Cd(HF)(AsF6)2 (P21/c): calculated and measured properties

Volume
- calculated, PBE0: 14.13 Å³/atom
- calculated, r2SCAN: 13.25 Å³/atom
- measured: 13.16 Å³/atom (200 K, diffraction)